Simulation summary

Task: estimate the PET-OMat-S+D3(BJ) (machine-learned potential) result for chalcostibite CuSbS2 in Pnma, #62 (biaxial ε_∥ = -1.6%, (001) plane).
Answer: total energy per atom referenced to zero strain 3.163 meV atom⁻¹ and ⟨σ_∥⟩ (tension positive) -1.588 GPa

Task: estimate the HSE06 result for ZnAl2GeO6 in R3, #146 (at the lattice parameters of ZnAl2SnO6).
Answer: calculated direct band gap 4.985 eV

Q: What does PET-OMat-S+D3(BJ) (machine-learned potential) give for Li2ZnIn2Se4S in Cm, #8?
A: The E_f is -0.85 eV/atom.

Q: What does SOGGA give for monoclinic AlNbO4 (biaxial ε_∥ = +2%, (001) plane)?
A: The total energy per atom referenced to zero strain is 10.31 meV atom⁻¹ and the ⟨σ_∥⟩ (tension positive) is 7.168 GPa.

Q: What does RPA@r2SCAN give for Heusler MgNi2In in Fm-3m?
A: The E_f is -0.21 eV/atom.

Task: estimate the HSE06 result for TbRu2B2 (terbium ruthenium boride) in I4/mmm, #139.
Answer: total magnetic moment per atom 1.22 Bohr magnetons per atom

Q: What does TPSSh give for ordered SrSe0.25Te0.75 in Cmmm, #65?
A: The calculated energy gap is 2.38 eV.

Task: estimate the LDA result for chalcopyrite CuGaS2 in I-42d.
Answer: E_f -0.70 eV/atom

Task: estimate the HISS result for intermetallic Y2ZnPt3 in R-3m, #166.
Answer: softest optical mode frequency at q = 0 (negative if unstable) 54.31 cm⁻¹

Q: What does r2SCAN+SOC give for intermetallic AuZn4 in I4/mmm, #139?
A: The electronic DOS in a window of about ±0.2 eV centered on the Fermi energy is 0.233 states/eV per atom.

Task: estimate the HSE06 result for Nb5Ni in Cmmm (at 20 GPa).
Answer: atomic volume 15.2 Å3/atom
When Nb5Ni (Fd-3m) at ambient pressure is measured, the volume is 16.44 Å³/atom (diffraction).

Task: estimate the r²SCAN result for intermetallic Zr4NiSn in I422, #97 (remark: doubtful).
Answer: phonon resistivity ρ_ph perpendicular to c at T = 300 K 269.2 μΩ·cm, c-axis ρ_e-ph at 300 K 85.11 μΩ·cm, electron-phonon coupling strength λ 1.147 and 300 K electron mean free path 1.451 nm